GGA-PBEsol gives orthorhombic AlCuRuMo5 [Pmm2] a density of states N(E) averaged over approximately E_F ± 0.2 eV of 0.561 states/eV per atom, a Voigt–Reuss–Hill shear modulus of 122.2 GPa, an E_Hill of 315.8 GPa, a polycrystalline Poisson's ratio ν (Hill average) of 0.292, an aggregate compressional wave velocity V_P of 6.555 km s⁻¹ and an aggregate shear-wave velocity V_S of 3.551 km s⁻¹. HSE predicts that TaSi3CGe3 [Pmm2] has a computed band-gap energy of 0.00 eV. GGA-PBEsol gives tetragonal B4PAsSb2 [I-42m] (biaxially strained by +1.5% in the (001) plane) an atomic volume of 15.4 A^3/atom. r²SCAN gives rhombohedral Zn2Be2Se3Te [R3m] a hole eff. mass (directional harmonic avg.) of 0.320 m_e. GGA-PBEsol gives rhombohedral Mg2Be2SeTe3 [R3m] a softest optical mode frequency at q = 0 (negative if unstable) of 25.93 cm⁻¹, an ε_∞ (isotropic average) of 6.357, an orientationally averaged refractive index in the long-wavelength limit of 2.521 and a Δn (n_e − n_o) of -0.026. GGA-PBEsol predicts that tetragonal Al3AgAs2Se2 [P-4m2] has a hole eff. mass (directional harmonic avg.) of 0.304 m_e, a Voigt–Reuss–Hill shear modulus of 25.70 GPa, an E_Hill of 68.29 GPa, a C11 of 112.0 GPa and a C12 of 32.58 GPa. HISS gives Ca2LaInN [P4/mmm] a softest optical mode frequency at q = 0 (negative if unstable) of 51.75 cm⁻¹. GGA-PBEsol predicts that CsAuF6 [R-3m] has a static ε_r of 5.2. When unstrained GaN (P63mc) is measured, the volume is 11.52 Å³/atom (diffraction). r²SCAN gives zinc-blende gallium(III) nitride (biaxially strained by +2% in the (110) plane) an atomic volume of 11.8 A^3/atom. GGA-PBEsol gives cubic AlCuRh2 [Fm-3m] a formation enthalpy of -0.52 eV atom⁻¹. MACE-MPA-0 (machine-learned potential) gives cubic YLa3O [Pm-3m] an aggregate compressional wave velocity V_P of 3.933 km s⁻¹, an aggregate shear-wave velocity V_S of 2.244 km s⁻¹ and a Debye temperature from elastic constants of 244.8 K. DFT-LDA predicts that monoclinic BiGa2SbSe4Te2 [Cm] (remark: doubtful: it includes the strain energy of another functional's geometry) has a formation enthalpy of -0.26 eV atom⁻¹.